Simulation summary

r2SCAN, from the optical spectrum run on trigonal V₃C₈O₆ (space group #162) finished: plasma frequency ωp of the free electrons = 2.48 eV
r²SCAN run on monoclinic ZnAs₂ (space group #15) finished: magnetic moment = 0.00 Bohr magnetons per atom
r2SCAN+rVV10 run on tetragonal Pb₅InTe₄ (space group #139) finished: E_form = -0.31 eV per atom
r²SCAN run on CuAu-type NiPt(0 0 1) slab finished: work function = 4.24 eV
r²SCAN run on orthorhombic YThO₂N (space group #73) finished: D_calc = 7.35 g/cm3, cohesive energy = 7.26 eV per atom
strained cells' stresses (r2SCAN) run on triclinic NaMoO₂ (space group #2), temperature: 900, bands: hse06, carriers: electrons, doping: 19 finished: longitudinal elastic constant supplied to AMSET = 299 GPa
Boltzmann equation in r2SCAN+rVV10 run on orthorhombic SrZn₂Sb₂ (space group #62), temperature: 300 finished: κl,avg (300 K, phonon BTE, r2SCAN) = 1.03 W/m·K, lattice contribution to the thermal conductivity along the least conducting axis at room temperature, calculated by solving the BTE with the r²SCAN functional = 0.66 W/m·K, r2SCAN Boltzmann-transport lattice thermal conductivity anisotropy (highest/lowest direction) at room temperature = 2.52, average frequency-normalised phonon linewidth at room temperature (Boltzmann transport, r2SCAN) = 3.72 %, ratio of coherence conductivity κc to total lattice thermal conductivity κL at room temperature (BTE with the r2SCAN functional) = 18.26 %; vs observed: SrZn2Sb2 (P-3m1): thermal conductivity 1.94 W/(m K) (295 K, less the electrons' part)
HSE run on BaLa4Si3O13 (space group P-6) finished: calculated direct band gap = 6.26 eV
HSEsol, of the electrons alone, at long wavelengths run on orthorhombic ordered Ge₀.₆₂₅Si₀.₃₇₅SeS (space group #16) finished: RI = 1.938, birefringence Δn = 0.273
r²SCAN run on rhombohedral MgZr₂ (space group #166) finished: magnetic moment = 0.00 Bohr magnetons per atom
Boltzmann equation in the hybrid HSE06 run on monoclinic MoGeAs (space group #8), temperature: 300 finished: average lattice thermal conductivity at room temperature (HSE06) = 21.4 W/m·K, κL along the lowest-κ direction at room temperature (HSE06, BTE) = 18.99 W/m·K, lattice thermal conductivity anisotropy ratio κ_max/κ_min at room temperature (BTE, HSE06) = 1.21, HSE06-BTE average phonon linewidth normalized by frequency at room temperature = 0.31 %, proportion of lattice thermal conductivity due to interband phonon tunnelling at room temperature (Boltzmann transport, HSE06) = 0.35 %
r²SCAN run on CaGeO3 (space group R-3) finished: atomic volume = 11.6 Å^3/atom; vs observed: CaGeO3 (Pnma): volume 10.32 Å³/atom (diffraction)